| Formula | Symmetry | Theory | Energy of formation [eV per atom] | experiment |
|---|---|---|---|---|
| La₂Sc₃Rh₂ | C2/m | r²SCAN | -0.6 | - |
| CaY₃Co | C2/m | r²SCAN | 0.0 | - |
| BaIr₂Ge₂ | I4/mmm | r²SCAN | -0.7 | - |
| C6H5NO5S | P-1 | r2SCAN+rVV10 | -0.6 | - |
| KTlTeO3 | P-3 | r²SCAN | -1.3 | - |
| YTi₂ | Cmcm | r²SCAN | 0.1 | - |
| Ni3Pt | P63/mmc | r²SCAN | -0.1 | - |
| LaPdAuZn | R3m | r²SCAN | -0.7 | - |
| Heusler Co2TiAl | Fm-3m | r²SCAN | -0.6 | formation enthalpy = -220 kJ/mol (powder, 298 K, high-temperature direct synthesis calorimetry) |
| VRuAs | P6̄2m | r²SCAN | -0.4 | - |
| C₁₄H₄N₄O₂S₂ | P2₁/c | r2SCAN+rVV10 | 0.0 | - |
| Ti₃Ta₂Mo | P1̄ | r²SCAN | 0.0 | - |
| LaMgInSe3 | Cmcm | r2SCAN+rVV10 | -1.4 | - |
| Ho3Ir2Ge3 | Cmcm | r²SCAN | -1.0 | - |
| Y₂Ni₃CuAs₄ | P4̄m2 | r²SCAN | -0.8 | - |
| Ba₂Pd₄PtSn₃ | P4̄m2 | r²SCAN | -0.7 | - |
| SrAu₄Sn₆ | I4̄2m | r²SCAN | -0.2 | - |
| ZnMn₂O₆ | P3̄1m | r2SCAN+U | -1.5 | - |
| NiRh₅Ga₆ | C2/m | r²SCAN | -0.6 | - |
| CaAu8Zn4 | I4/mmm | r²SCAN | -0.4 | - |
| Li₃Ce₃PuSe₈ | R3̄m | r2SCAN+rVV10 | -1.8 | - |
| TbTe3 | Cmcm | r2SCAN+rVV10 | -1.1 | formation enthalpy = -386.7 kJ/mol (powder, 298 K, EMF of concentration cells) |
| Sr₂CuAg₄Al₅ | Amm2 | r²SCAN | -0.3 | - |
| Li₄TlBr₅ | P3m1 | r2SCAN+rVV10 | -1.5 | - |
| Li₃Tl₃ZnBr₈ | R3̄m | r2SCAN+rVV10 | -1.2 | - |
| β-oxalic acid | - | r2SCAN+rVV10 | -1.1 | formation enthalpy = -827.5 kJ/mol (powder, 298.15 K, solution calorimetry) |
| Mg2Fe3Ge | P63/mmc | r²SCAN | 0.0 | - |
| Sr₈In₂Ge | C2/m | r²SCAN | -0.4 | - |
| ordered Mg₄.₅Zn₀.₅In | P4/mmm | r²SCAN | -0.1 | - |
| Hf₃Zr₂Ge₃ | P6₃/mcm | r²SCAN | -0.8 | - |
| Sr₈Zn₂In | C2/m | r²SCAN | -0.1 | - |
| K2SbO2(PO4) | Pnma | r²SCAN | -2.2 | - |